compound	symmetry	system	method	volume [Å³/atom]	observed
HfBaCl₆	#176	-	r2SCAN+rVV10	30	-
Na₃OCl	#221	-	HSE06	18	volume = 18.18 Å³/atom (diffraction)
B33 ZrNi	Cmcm	-	PBE	17	volume = 16.65 Å³/atom (diffraction)
LiCaN	Cmcm	-	r2SCAN	15	-
Rb3FeS3	P-62m	-	PBE	34	-
Ga₃Rh₆Si	#31	-	r2SCAN	14	-
Zr2Rh3Sn3	P63/mcm	-	PBE	20	-
gersdorffite-P213 (NiAsS)	-	spin-restricted	r2SCAN	15	NiAsS (P213): volume = 15.28 Å³/atom (diffraction)
AuAgTe₄	#13	-	r2SCAN	29	volume = 27.76 Å³/atom (diffraction)
Cu₂Ca₃O₄Br₂	#139	-	PBE	18	-
Ce₃Si₅	#189	-	r2SCAN	22	-
CoNbBC	#129	-	PBE	10	-
Pb₂CdCa₂Sr	#164	-	r2SCAN	31	-
HgPbF₄	#141	-	optB86b-vdW	16	-
K3Bi8	P-4m2	-	r2SCAN	38	-
InNiLiF₆	#150	-	r2SCAN+U	12	-